C6H10N18O4 (P21/c): calculated and measured properties

Volume: calculated: r²SCAN+rVV10 9.62 Å³/atom | experiment: 9.88 Å³/atom (173 K, diffraction)